CHGNet 0.3.0 (machine-learned potential) run on Cr3MgO10Sr4 (I-4m2) finished: volume = 13.2 Å³ per atom
rev-vdW-DF2 run on MoSeTe (P3m1) finished: volume = 22.8 Å³ per atom
DFT-PBE run on MgP2Si (R-3m) finished: volume = 17.0 Å³ per atom [measured: MgP2Si (I-42d): volume = 20.65 Å³/atom (diffraction)]
MACE-MPA-0 (machine-learned potential) run on CdSSeZn (P3m1) finished: volume = 25.0 Å³ per atom
PET-OMat-S (machine-learned potential) run on As3Ga4P (P3m1), at p = 1.5 GPa finished: volume = 22.5 Å³ per atom
EAM (force field) run on Co5NiPd (Cm), under biaxial strain of -1% in the (001) plane finished: volume = 11.7 Å³ per atom
DFT-PBE run on rhombohedral BiFeO3, at p = 20 GPa finished: volume = 11.1 Å³ per atom [measured: BiFeO3 (R3c) at ambient pressure: volume = 12.48 Å³/atom (diffraction)]
DFT-PBE run on rock-salt CaO, under biaxial strain of +3% in the (001) plane finished: volume = 14.8 Å³ per atom [measured: unstrained CaO (Fm-3m): volume = 13.91 Å³/atom (diffraction)]
DFT-PBE run on W2TeO9 (Cm) finished: volume = 15.2 Å³ per atom
MACE-MPA-0 (machine-learned potential) run on Th3Tl5 (Cmcm), under biaxial strain of +1% in the (001) plane finished: volume = 29.0 Å³ per atom
MACE-MPA-0 (machine-learned potential) run on BiNiO3 (R3c), +1.6% biaxial strain in the (0001) plane (remark: doubtful: it relaxed to a cell whose proportions differ from the given one's by over 8%) finished: volume = 12.9 Å³ per atom
rev-vdW-DF2 run on Ge2SbGaTe5 (P3m1) finished: volume = 28.4 Å³ per atom